Computed values

| compound | space group | case | measured | theory | remark | result |
|---|---|---|---|---|---|---|
| KNaTa2O6 | P4/mmm | - | - | SevenNet-l3i5 (machine-learned potential) | - | arithmetic mean of the Voigt and Reuss shear moduli 105.7 GPa; VRH Young's modulus 267.4 GPa; C$_{11}$ 418.1 GPa; C$_{12}$ 75.96 GPa; C$_{13}$ 73.22 GPa; C$_{33}$ 423.2 GPa |
| Ga$_{5}$YN$_{6}$ | P3m1 | - | - | PBE | - | cell volume per atom 12.8 Å^3/atom |
| NbPCl | P-6m2 | at 6 GPa | - | PBE | - | density of states within about 0.4 eV of the Fermi energy 0.588 states/eV per atom |
| Si$_{4}$C$_{3}$Ge | Pmm2 | - | - | LDA | - | density of states within about 0.2 eV of the Fermi energy 0.116 states/eV per atom |
| Ti$_{7}$CN$_{6}$ | R$\bar{3}$m | -1.2% strain applied along the [1$\bar{1}$00] axis | - | r2SCAN | - | cell volume per atom 9.5 Å^3/atom |
| NbTa | Pm$\bar{3}$m | - | - | PBE | - | density of states within about 0.2 eV of the Fermi energy 1.504 states/eV per atom; average electron speed at the Fermi level 5.250 10⁵ m/s; arithmetic mean of the Voigt and Reuss shear moduli 49.25 GPa; VRH Young's modulus 135.6 GPa; C$_{11}$ 254.1 GPa; C$_{12}$ 147.1 GPa |
| CuBiPCl | P3m1 | - | - | LDA | - | electron effective mass 0.27 m₀ |
| W2SeTe3 | - | sheet | - | r2SCAN | - | softest optical mode frequency at q = 0 (negative if unstable) 76.56 cm^-1 |
| Cu$_{3}$TaAs$_{2}$I$_{2}$ | Cmm2 | biaxially strained by +1.5% in the (010) plane | - | HSE06 | - | calculated minimum vertical band gap 1.595 eV |
| YScO$_{3}$ | P6$_{3}$/mmc | +0.8% strain applied along the [1$\bar{1}$00] axis | - | PBE | - | electron effective mass 0.93 m₀ |
| MoTe2 | Pa-3 | - | - | PBEsol | - | density of states within about 0.4 eV of the Fermi energy 0.625 states/eV per atom; spin polarisation near the Fermi level -51.00 %; largest single-site spin moment (m$_{max}$) 1.788 μB |
| RuCoNiAl$_{6}$ | P3m1 | - | - | MACE-MPA-0 (machine-learned potential) | without LO-TO splitting | highest optical phonon frequency at Γ 295 cm^-1 |
| AgNaBeF4 | P63 | - | - | SevenNet-0 (machine-learned potential) | - | formation energy -2.41 eV/atom |
| Ge3N4 | P31c | +2% uniaxial strain along [0001] | - | PET-OMat-S+D3(BJ) (machine-learned potential) | - | cell volume per atom 12.7 Å^3/atom |
| Pb$_{3}$Sn$_{2}$S$_{7}$ | I4/mmm | - | - | PET-OMat-S (machine-learned potential) | - | cell volume per atom 25.3 Å^3/atom |
| NaBeSb | P6$_{3}$/mmc | - | - | r2SCAN | - | calculated band gap 1.22 eV |
| Sc$_{2}$InAl$_{3}$Mg$_{3}$O$_{12}$ | Cm | biaxially strained by +0.5% in the (001) plane | - | PET-OMat-S (machine-learned potential) | - | ΔE vs. the undeformed cell 0.472 meV atom⁻¹; average in-plane normal stress (+ tensile, − compressive) 1.341 GPa |
| Mg3F2Br4 | I4/mmm | +1.2% biaxial strain in the (001) plane | - | GLLB-SC | - | calculated minimum vertical band gap 6.718 eV |
| La$_{3}$TiAl$_{2}$O$_{9}$ | P4/mmm | biaxially strained by +2% in the (001) plane | - | PBEsol | - | magnetic moment per atom 0.04 μB per atom |
| Sr$_{2}$TiRuO$_{6}$ | P4/mmm | biaxially strained by +0.8% in the (001) plane | - | PBEsol | - | strain along the (001) plane normal -0.472 % |
| MgCdTi$_{2}$O$_{6}$ | R3 | +2.4% strain applied along the [1$\bar{1}$00] axis | - | PBE | - | directional harmonic mean hole mass ⟨1/m$_{h}$*⟩⁻¹ 1.583 m₀; ΔE vs. the undeformed cell 3.926 meV atom⁻¹; uniaxial stress (+ tensile, − compressive) 4.745 GPa |
| Sc$_{2}$PbSnO$_{6}$ | R3 | - | - | PBEsol | - | bulk elastic modulus 147 GPa |
| InGa$_{3}$Al$_{2}$N$_{6}$ | P3m1 | - | - | revPBE+D3(BJ) | - | directional harmonic mean hole mass ⟨1/m$_{h}$*⟩⁻¹ 0.598 m₀ |
| cubic AlAs | - | biaxially strained by -1.5% in the (110) plane | - | LDA | - | ΔE vs. the undeformed cell 4.947 meV atom⁻¹; average in-plane normal stress (+ tensile, − compressive) -2.389 GPa |
| Ga$_{2}$AlN$_{3}$ | P3m1 | biaxially strained by +2% in the (0001) plane | Ga2AlN3 (alloy, P63mc): band gap = 4.09 eV (film, photoluminescence peak) | GW (G0W0 from LDA) | - | calculated band gap 3.39 eV |
| Gd$_{5}$Ge$_{2}$Si | Cmcm | - | - | PBE+U | - | magnetic moment per atom 4.72 μB per atom |
| Fe$_{2}$Co$_{2}$N | P4/mmm | at p = 5 GPa | - | PBE | - | magnetic moment per atom 1.57 μB per atom |
| Mn$_{2}$FeCo | P4/mmm | -2% strain applied along the [001] axis | - | revPBE | - | calculated band gap 0.00 eV |
| SnPt2Te6 | P-3m1 | - | - | revPBE | - | calculated band gap 0.00 eV |
| Fe$_{2}$Co$_{7}$Pt | P3m1 | - | - | PET-OMat-S (machine-learned potential) | - | softest optical mode frequency at q = 0 (negative if unstable) 26.83 cm^-1 |
| AgGeN | P63mc | - | - | PET-OMat-S (machine-learned potential) | - | cell volume per atom 14.8 Å^3/atom |
| HAlO2 | Pnnm | - | - | mBJ | - | calculated minimum vertical band gap 7.914 eV |